DFT results

| Formula | Space group | Case | experiment | Theory | Remark | Result |
|---|---|---|---|---|---|---|
| zinc blende AlP | F-43m | - | smallest direct gap 3.6 eV (298 K, at zone centre) | SCAN | - | calculated lowest direct bandgap 3.869 eV |
| MgCdZn₂O₄ | Cm | (010) facet, 8.3 Å thin film | - | DFT-PBEsol | - | electron affinity 4.5 eV |
| Ti₂N₂ClBr | - | neutral chlorine antisite on the bromine site (Cl(Br)) in a sheet, calculated in a cell of 24 atoms | - | DFT-PBEsol | doubtful | ionisation energy 6.2 eV |
| MoN | P63/mmc | P substituting for N, 1 in 16 | - | DFT-PBEsol | - | unit-cell edge length a 2.862 Å; unit cell dimension c 11.41 Å; avg. dopant–NN distance (6 neighbors) 2.297 Å; change in average atomic volume 2.994 % |
| HfSiN₂O | P2₁ | silicon-site bismuth (Bi(Si)), sublattice concentration 1/6 | - | DFT-r2SCAN | - | net spin magnetic moment per cell 1 μ_B; highest spin moment of any atom 0.271 μ_B |
| SnGeSi₄ | C222₁ | - | - | GFN1-xTB (tight binding) | - | volume 24 Å³ per atom |
| HfTiC2 | R-3m | (11-20) surface, 4.8 Å film | - | DFT-PBE | - | WF 3.8 eV |
| MgCdZn₃O₅ | R3m | - | - | DFT-PBE | - | unit-cell edge length a 3.324 Å; unit cell dimension c 41.33 Å |
| SnC | P3m1 | carbon-site boron (B(C)) (site 1 of 3), sublattice concentration 1/12 | - | MACE-MPA-0 (machine-learned potential) | - | substitution energy E_sub -1.2 eV |
| ordered Pt₃Si₁.₅Ge₀.₅ | C2/m | - | - | PET-OMat-S (machine-learned potential) | - | E_f -0.6 eV/atom |
| ZrGaH₃ | Cmcm | - | - | DFT-PBEsol | - | unit-cell edge length a 3.511 Å; b 10.66 Å; unit cell dimension c 5.419 Å; calculated density 5.369 g cm⁻³; mean NN distance 1.877 Å; minimum interatomic distance 1.806 Å |
| RhGe | - | slab cut parallel to the (001) plane, approx. thickness 10 Å, As instead of the outermost Ge | - | DFT-PBE | - | N(E) within ~0.2 eV of EF 0.537 states/eV per atom |
| TiVO₄ | I-4m2 | (100) facet, 7.5 Å thin film | - | CHGNet 0.3.0 (machine-learned potential) | - | E_surf 0.4 J m⁻² |
| In₂O₃ | C2/m | (100) facet, 12.9 Å thin film | - | DFT-PBE | - | mean NN distance 2.090 Å; film thickness measured between the outermost atomic centers 10.84 Å; minimum interatomic distance 2.064 Å |
| ordered Ge₀.₅Si₀.₅O₂ | Cmmm | - | - | HSE06@PBE | - | calculated electronic band gap 4.9 eV |
| HfSeTe | P2/m | ultrathin sheet, 1L | - | DFT (LDA) | doubtful: it includes the strain energy of another functional's geometry | E_f -1.0 eV/atom |
| orthorhombic CaTiO3 | Pnma | - | a = 5.442, b = 7.64, c = 5.378 Å (298 K, diffraction, on the paper's own axes), density 4.1 g/cm³ (orthorhombic) | DFT-PBEsol | - | unit-cell edge length a 5.440 Å; b 7.595 Å; unit cell dimension c 5.338 Å; calculated density 4.094 g cm⁻³; mean NN distance 2.025 Å; minimum interatomic distance 1.948 Å |
| TiTa₃C₃ | R3m | tantalum-site zirconium (Zr(Ta)) (site 1 of 3), sublattice concentration 1/12 | - | PET-MAD-S 1.6 (machine-learned potential) | - | substitution energy E_sub -0.2 eV |
| TiSiO₄ | Cmmm | - | - | DFT-PBE | without LO-TO splitting | highest phonon wavenumber at q = 0 (without LO–TO splitting) 832 cm⁻¹ |
| ZnGeN₂ | R3m | (11-20) facet, 6.4 Å thin film | - | DFT-PBE | - | ionisation energy 5.6 eV |
| ordered Sn₀.₅Si₀.₅O₂ | Cmmm | (010) facet, 12.9 Å thin film | - | DFT-PBE | doubtful: it includes the strain energy of another functional's geometry | E_surf 1.1 J m⁻² |
| MgZn₂Se₃ | P3m1 | - | - | SevenNet-l3i5 (machine-learned potential) | - | volume 25 Å³ per atom |
| IrAl | P3m1 | neutral vacant aluminum site (Va(Al)) (site 3 of 4), -3% biaxial (0001) strain, 32-atom supercell, Al-rich conditions | - | PET-OMAD-S (machine-learned potential) | - | E_form 1.6 eV |
| WGeSi | I4mm | (110) facet, 11.5 Å thin film | - | DFT-PBEsol | - | WF 4.4 eV |
| NiAs-type PtBi | - | bismuth-site tin (Sn(Bi)), 25% Sn doping | - | DFT-PBEsol | - | unit-cell edge length a 4.304 Å; unit cell dimension c 5.486 Å; avg. dopant–NN distance (6 neighbors) 2.819 Å; change in average atomic volume -2.697 % |
| alpha-quartz SiO2 | P3221 | (0001) surface, 9.1 Å film | bulk SiO2 (P42/mnm): optical gap 8.75 eV (single crystal, 290 K, optical absorption threshold) | PBEsol+D3 | - | calculated lowest direct bandgap 3.836 eV |
| ordered Hf₀.₅Ti₀.₅O₂ | P-42₁m | (100) facet, 4.7 Å thin film | - | DFT-PBE | doubtful: it includes the strain energy of another functional's geometry | E_surf 0.9 J m⁻² |
| Ti₂AgZn | P4/mmm | (110) facet, 8.0 Å thin film | - | DFT-PBEsol | - | WF 4.0 eV |
| ordered AlP₀.₅Sb₀.₅ | P3m1 | (11-20) facet, 12.3 Å thin film | - | MACE-MPA-0+D3(BJ) (machine-learned potential) | - | E_surf 0.7 J m⁻² |
| Zr₂AlC MAX phase | P6₃/mmc | neutral vacant zirconium site (Va(Zr)), calculated in a cell of 32 atoms | - | DFT (LDA) | - | N(E) within ~0.4 eV of EF 0.538 states/eV per atom |
| monoclinic Ga₂O₃ | - | (100) facet, 6.1 Å thin film | - | DFT-PBEsol | doubtful: it includes the strain energy of another functional's geometry | E_surf 0.6 J m⁻² |
| Sb6SSe2Te6 | Cm | sheet, 1 layer | - | SevenNet-l3i5+D3(BJ) (machine-learned potential) | - | E_f -0.1 eV/atom |